Calculated properties

WMo2SSe5 (Cm) by rev-vdW-DF2 → volume per atom 20.6 Å3/atom
silicon diselenide (SiSe2) (P6322, hexagonal) by r2SCAN+D3(BJ)-ATM → volume per atom 33.5 Å3/atom [expt.: SiSe2 (Ibam): volume = 28.28 Å³/atom (diffraction)]
γ-tin nitride by optB88-vdW → volume per atom 13.6 Å3/atom
Cs2TeO4 (I-42m) by PBEsol → volume per atom 33.0 Å3/atom
Zr4In2BN (P-3m1, trigonal) by r²SCAN → volume per atom 18.6 Å3/atom
Mn4TlAl (Cmmm, orthorhombic) by HSEsol → volume per atom 12.3 Å3/atom
Ti4ZnInN2 (P-6m2, hexagonal), [1-100] axis strained uniaxially by -1% by PBEsol → volume per atom 13.3 Å3/atom
sodium hexafluoroarsenate (NaAsF6) (R-3, rhombohedral) by r²SCAN → volume per atom 13.1 Å3/atom
AuAgIn4 (P4/mmm, tetragonal) by PBEsol → volume per atom 23.4 Å3/atom
WMoRu3Rh3 (Amm2) by HISS → volume per atom 13.6 Å3/atom
Au5Ag (P-6m2, hexagonal) by vdW-DF-cx → volume per atom 17.1 Å3/atom
Ca2HfZrSb2P2 (P2/m, monoclinic) by PET-MAD-S 1.6 (machine-learned potential) → volume per atom 24.6 Å3/atom